Computed values

Task: estimate the DFT (PBE) result for Ti (Im-3m).
Answer: average volume per atom 17.2 Å3/atom
In the lab, Ti (Im-3m) shows a volume of 17.68 Å³/atom (298 K, diffraction).

Q: What does PBE+U give for triclinic nickel(II) metavanadate?
A: The average volume per atom is 11.4 Å3/atom.
In the lab, it shows a volume of 10.88 Å³/atom (diffraction).

Task: estimate the DFT (LDA) result for Al1 B1 N1 Sb1 (Pmm2, No. 25) (under an applied pressure of 9 GPa).
Answer: average volume per atom 13.1 Å3/atom

Task: estimate the GFN1-xTB (tight binding) result for Ni3 Pd1 Si4 (Pm, No. 6) (uniaxial strain ε = -1.2% along [010]) (remark: doubtful: it relaxed to a cell whose proportions differ from the given one's by over 8%).
Answer: energy relative to the unstrained structure 0.464 meV/atom and σ_uniaxial (tensile > 0) -0.752 GPa

Q: What does r2SCAN+D3(BJ) give for Cu6AlPb (Pmm2)?
A: The computed band gap is 0.00 eV.

Task: estimate the optB86b-vdW result for a nanosheet of Hf1 S2 Se2 Zr1 (biaxial in-plane strain ε = -1%).
Answer: EA 5.34 eV

Q: What does DFT (PBEsol) give for a nanosheet of Cl1 Sc1 Te1 (uniaxial Δa/a_0 = +2%, with a the shortest lattice vector)?
A: The IP is 6.94 eV.

Task: estimate the PET-OMat-S (machine-learned potential) result for BaMgTe2O7 (Ama2) (-1.5% uniaxial strain along [100]).
Answer: energy relative to the unstrained structure 1.830 meV/atom and σ_uniaxial (tensile > 0) -2.651 GPa

Task: estimate the DFT (PBE) result for Ba1 Ni2 Sn2 (P2_1/m, No. 11).
Answer: average volume per atom 22.3 Å3/atom

Q: What does DFT (PBE) give for Nb3CN2 (C2/m) (-2.25% biaxial strain in the (001) plane)?
A: The density of states within about 0.4 eV of the Fermi energy is 0.418 states/eV per atom, the energy relative to the unstrained structure is 18.96 meV/atom and the average in-plane stress (tensile positive) is -11.79 GPa.

Task: estimate the DFT (LDA) result for K2 Nb1 O6 Ta1 (P4/mmm, No. 123) (under +1.8% shear between [001] and [100]) (remark: doubtful).
Answer: conduction-band effective mass 0.39 m_e

Q: What does DFT (PBEsol) give for As1 Ca1 Mn2 P1 (I4mm, No. 107)?
A: The density of states within about 0.2 eV of the Fermi energy is 0.607 states/eV per atom, the degree of spin polarisation around E_F is -28.81 % and the maximum local spin moment is 1.559 μB.